Computed values

r2SCAN meta-GGA gives CaPdGa₂Ge (I4mm) a density of states within about 0.2 eV of the Fermi energy of 0.296 states/eV per atom. DFT (PBEsol) gives CaZrB₄ (P6/mmm) a density of states within about 0.2 eV of the Fermi energy of 0.281 states/eV per atom, a Hill shear modulus of 163.7 GPa, a modulus of elasticity (Hill average) of 374.0 GPa, an elastic stiffness constant C11 of 442.4 GPa, an elastic stiffness constant C12 of 47.84 GPa and an elastic stiffness constant C13 of 63.66 GPa. AM05 gives ScAu₂Ga (Fm3̄m) a density of states within about 0.2 eV of the Fermi energy of 0.430 states/eV per atom and an average vF of 7.526 10⁵ m/s. HISS predicts that NbTiCN (P2/m) has a density of states within about 0.2 eV of the Fermi energy of 0.255 states/eV per atom. r2SCAN+D3(BJ) gives HfZr₂Se₃Te₃ (P3m1) (at 1.5 GPa) a density of states within about 0.2 eV of the Fermi energy of 0.192 states/eV per atom. WC predicts that GdPd₂In (Fm3̄m) (+1% biaxial strain in the (001) plane) has a density of states within about 0.2 eV of the Fermi energy of 0.569 states/eV per atom, an average vF of 6.133 10⁵ m/s, a spin polarization P close to the Fermi level of -1.63 % and a largest local magnetic moment (spin contribution) of 6.987 μ_B. SCAN predicts that Cu₃PSe₄ (copper selenophosphate) (P4̄3m) (+0.5% biaxial strain in the (001) plane) has a density of states within about 0.2 eV of the Fermi energy of 0.310 states/eV per atom. optB86b-vdW gives SrAg3Ga2 (P6/mmm) a density of states within about 0.2 eV of the Fermi energy of 0.486 states/eV per atom. HSE06 hybrid DFT predicts that Si₃Te₄ (R3̄m) (remark: doubtful) has a density of states within about 0.2 eV of the Fermi energy of 0.381 states/eV per atom. SCAN gives HfVSi (P4/nmm) a density of states within about 0.2 eV of the Fermi energy of 0.436 states/eV per atom. HSE06 hybrid DFT gives L12 Mn₃Ge (+2.4% uniaxial strain along [001], other dimensions held) a density of states within about 0.2 eV of the Fermi energy of 0.567 states/eV per atom, a spin polarization P close to the Fermi level of -52.47 % and a largest local magnetic moment (spin contribution) of 4.363 μ_B. Experimentally, unstrained Mn3Ge (Pm-3m) has an ordered moment of 0.87 μB (powder, for Mn, saturation magnetisation per Mn). OFR2 predicts that IrIn₆ (P4/mmm) (remark: doubtful) has a density of states within about 0.2 eV of the Fermi energy of 0.492 states/eV per atom. MS0 gives CaRhNi (Imma) a density of states within about 0.2 eV of the Fermi energy of 0.682 states/eV per atom. LAK predicts that Ti₄PdAu (Cmmm) has a density of states within about 0.2 eV of the Fermi energy of 0.519 states/eV per atom. LDA (VWN) predicts that A15 Nb₃In (-1% biaxial strain in the (110) plane) has a density of states within about 0.2 eV of the Fermi energy of 1.503 states/eV per atom. vdW-DF-cx gives Ag4ZnCuAl2 (Cmmm) (on the lattice of Pd4ZnCuAl2) a density of states within about 0.2 eV of the Fermi energy of 0.222 states/eV per atom. DFT-LDA gives Pd (Fm-3m) (+2.4% uniaxial strain along [110]) a density of states within about 0.2 eV of the Fermi energy of 2.116 states/eV per atom, an average vF of 3.039 10⁵ m/s, a free-carrier plasma energy averaged over all directions of 7.699 eV, a directionally averaged resistivity–mean free path product of 3.959 10⁻¹⁶ Ω m², a strain energy per atom of 3.368 meV/atom and a uniaxial stress σ (positive in tension) of 2.756 GPa. In the lab, unstrained Pd (Fm-3m) shows a plasma energy of 5.67 eV (from infrared Drude fit, optical). OFR2 gives Sc2RuNi (P4/mmm) a density of states within about 0.2 eV of the Fermi energy of 0.383 states/eV per atom and an average vF of 4.451 10⁵ m/s. HSE06 hybrid DFT gives Hf2MoAl3 (R-3m) a density of states within about 0.2 eV of the Fermi energy of 0.471 states/eV per atom. TM predicts that Y2Au2Ga (Cmmm) has a density of states within about 0.2 eV of the Fermi energy of 0.616 states/eV per atom. r2SCAN meta-GGA gives ScPd₂ (Fddd) a density of states within about 0.2 eV of the Fermi energy of 0.442 states/eV per atom, a free-carrier plasma energy averaged over all directions of 3.769 eV and a directionally averaged resistivity–mean free path product of 17.65 10⁻¹⁶ Ω m². r2SCAN+SOC predicts that YRuGa (P-62m) has a density of states within about 0.2 eV of the Fermi energy of 0.717 states/eV per atom. optB88-vdW gives SrNi₂Si₂ (I4/mmm) (-3.6% biaxial strain in the (001) plane) a density of states within about 0.2 eV of the Fermi energy of 0.596 states/eV per atom, a strain energy per atom of 20.93 meV/atom and a mean in-plane normal stress in the tension-positive convention of -5.502 GPa. r2SCAN+rVV10 gives TiSTe (P-3m1) (-1.5% biaxial strain in the (0001) plane) a density of states within about 0.2 eV of the Fermi energy of 0.419 states/eV per atom, a strain energy per atom of 4.108 meV/atom and a mean in-plane normal stress in the tension-positive convention of -2.043 GPa. LAK gives YNi₂Al (P6₃/mmc) a density of states within about 0.2 eV of the Fermi energy of 0.584 states/eV per atom. r2SCAN+rVV10 gives CaScAg₂Pb₂ (P3̄m1) a density of states within about 0.2 eV of the Fermi energy of 0.463 states/eV per atom. optPBE-vdW gives Sc2Ir (I4/mmm) a density of states within about 0.2 eV of the Fermi energy of 1.133 states/eV per atom and an average vF of 2.692 10⁵ m/s. r2SCAN+SOC gives Zr₆IrPd (I4/mmm) (on the lattice of Ti6IrPd) a density of states within about 0.2 eV of the Fermi energy of 0.686 states/eV per atom. r2SCAN meta-GGA predicts that NbPd₂Al₃ (P4/mmm) has a density of states within about 0.2 eV of the Fermi energy of 0.302 states/eV per atom, a free-carrier plasma energy averaged over all directions of 5.003 eV, a basal-plane Drude plasma energy ħω_p of 4.883 eV, a c-axis unscreened plasma energy of 5.236 eV, a directionally averaged resistivity–mean free path product of 14.22 10⁻¹⁶ Ω m² and an in-plane ρ0 × λ (⊥ c) of 14.77 10⁻¹⁶ Ω m². r2SCAN meta-GGA gives WRu₃N₄ (Cmm2) a density of states within about 0.2 eV of the Fermi energy of 0.489 states/eV per atom. optB88-vdW predicts that Au2Te2Se (C2/m) has a density of states within about 0.2 eV of the Fermi energy of 0.520 states/eV per atom, a Hill shear modulus of 24.87 GPa, a modulus of elasticity (Hill average) of 67.08 GPa, a Voigt-Reuss-Hill Poisson ratio ν_VRH of 0.348, a polycrystalline longitudinal sound velocity of 3.319 km s⁻¹ and a vt (polycrystal) of 1.601 km s⁻¹. PBEsol+D3(BJ) predicts that CaAgAl6 (P4/mmm) has a density of states within about 0.2 eV of the Fermi energy of 0.225 states/eV per atom.